| Compound | Space group | Case | Functional | Remark | Result | observed |
|---|---|---|---|---|---|---|
| monoclinic CsBa2Br3Cl2 | P2_1/c | - | an estimate of Eu²⁺'s light (r2SCAN+U ΔSCF and a learned potential's force constants, scaled to measurement) | - | predicted 5d → 4f emission energy Eem of Eu²⁺ 2.90 eV | - |
| grossite (calcium dialuminate) | - | - | r2SCAN+rVV10 | - | atomic volume 12.3 Å³ per atom | volume = 12.40 Å³/atom (diffraction) |
| tetragonal Zr4Cu3Ge8 | P-42m | - | r2SCAN meta-GGA | - | crystal density 7.26 g/cc; E_coh 4.84 eV atom⁻¹; N(EF) 0.505 per eV per atom | - |
| cubic Pt2ZrAl (110) | Fm-3m | - | r2SCAN meta-GGA | - | electron work function 3.96 eV | - |
| orthorhombic La2RuPdGe2 | Pmmn | without spin polarization | r2SCAN+rVV10 | - | crystal density 7.87 g/cc; E_coh 5.51 eV atom⁻¹; N(EF) 0.412 per eV per atom | - |
| orthorhombic PdPtAg (013) | Imm2 | - | r2SCAN meta-GGA | - | γ_surf 1.31 J m-2 | - |
| orthorhombic Sr8Mn8O21 | Pmm2 | - | r2SCAN+U | - | calculated bandgap energy 1.75 eV | - |
| WSe2 with 20% MoSe2, doped with 10^20.65 cm⁻³ Nb, grown at 1100 °C with anion share 0.75 and 10^−4 bar of hydrogen, annealed at 550 °C | - | - | HSE06 with PBEsol spin-orbit shift | - | acceptor energy level 0.142 eV | - |
| rhombohedral Ba4Pd9Ag4H2 | R-3m | without spin polarization | r2SCAN meta-GGA | - | crystal density 8.36 g/cc; E_coh 3.66 eV atom⁻¹; N(EF) 0.25 per eV per atom | - |
| 2D layered perovskite cesium antimony iodide | - | - | HSE06 hybrid DFT | - | calculated bandgap energy 1.83 eV | band gap = 2.05 eV (layered perovskite) |
| tetragonal PrCo2Ge2 | I4/mmm | - | r2SCAN meta-GGA | 4f moments left out | magnetization M 0.00 Bohr magnetons per atom | - |
| LaCuOS | P4/nmm | - | HSE06 hybrid DFT | - | enthalpy of formation -2.22 eV atom⁻¹ | - |
| Si: silicon with 2 B added and 4 Si removed, in charge state −1, structure 203e9a | - | - | PBEsol | - | E_rel (start = 0) -3.14 eV | - |
| orthorhombic bismuth indate | Pnma | - | HSE06 hybrid DFT | - | calculated bandgap energy 3.69 eV | - |
| YZrRh2 | Pm-3m | (110) surface | r2SCAN+rVV10 | - | γ_surf 1.57 J m-2 | - |
| tetragonal LaAlN2 | I-42d | - | r2SCAN+rVV10 | - | crystal density 5.77 g/cc; E_compound − E_competing phases 169 meV atom⁻¹; E_coh 5.88 eV atom⁻¹ | - |
| MgZnSeTe on +2.25%-strained Ga3InP3Sb (cation first) | - | - | PBE | positive if it keeps its carrier in the second material | valence-band offset ΔEv 0.842 eV; CBO 0.151 eV | - |
| LaMg2Si2 | P4/mmm | - | r2SCAN meta-GGA | - | crystal density 3.74 g/cc; E_compound − E_competing phases -27 meV atom⁻¹; E_coh 3.87 eV atom⁻¹; N(EF) 0.30 per eV per atom | - |
| Heusler Co2TiSn | Fm-3m | pair: Sn Ti | PET-OMATPES, in a cluster expansion on structures that the potential relaxed and DFT didn't | or higher | disordering temperature T_dis (MLIP-CE) 4000 K; complete disordering temperature (MLIP-based cluster expansion) 4000 K | - |
| ZrO2: monoclinic ZrO2 with 1 N, 1 Ti and 1 H added, and 1 Zr removed, in charge state −2, structure ea6363 | - | - | PBEsol | - | E_rel (start = 0) -2.25 eV | - |
| LaNi2P2 | I4/mmm | - | r2SCAN meta-GGA | - | magnetization M 0.00 Bohr magnetons per atom | - |
| PdAg10Sb | C2/m | - | DFT (PBEsol) | - | K0 116 GPa | - |
| tetragonal CuGa | P4/mmm | - | r2SCAN meta-GGA | - | crystal density 8.25 g/cc; E_compound − E_competing phases 113 meV atom⁻¹; E_coh 3.36 eV atom⁻¹; N(EF) 0.30 per eV per atom | - |
| orthorhombic TlPbLaF6 | Imm2 | - | r2SCAN meta-GGA | - | enthalpy of formation -3.24 eV atom⁻¹ | - |
| monoclinic FeAsP3 | C2/c | H in an interstitial position | r2SCAN+rVV10, against HSE06's band edges | - | donor energy level below the bottom of the conduction band 0.16 eV; acceptor level of interstitial hydrogen above the valence-band maximum 1.73 eV; depth of the deepest CTL from the closest band edge 0.16 eV | - |
| monoclinic SrPdP | P2_1/c | - | r2SCAN meta-GGA | - | crystal density 5.35 g/cc; E_coh 4.14 eV atom⁻¹ | - |
| triclinic Ca2(PF6)2ClF | P-1 | - | PBEsol ΔSCF, scaled to measurement | - | lowest Ce³⁺ 4f–5d absorption energy 4.40 eV; Ce³⁺ 5d → 4f emission band position 4.23 eV | - |
| tetragonal PbSn2O6 (110) | P4_2/mnm | - | r2SCAN+rVV10 | - | ionization energy 7.56 eV | - |
| cubic LiMgPtSb | F-43m | compare: mixture | RPBE | - | electronic band gap from the Hammer–Hansen–Nørskov (RPBE) functional 0.00 eV | - |
| orthorhombic LaNiGa2 (131) | Cmcm | - | RPBE | - | RPBE adsorption energy of N -0.78 eV | - |
| orthorhombic TlBiF8 | Cmmm | - | optB86b-vdW | - | crystal density 6.06 g/cc; E_compound − E_competing phases 11 meV atom⁻¹ | - |
| trigonal Zn3WCl12 | P-31m | - | rev-vdW-DF2 | - | enthalpy of formation -1.16 eV atom⁻¹ | - |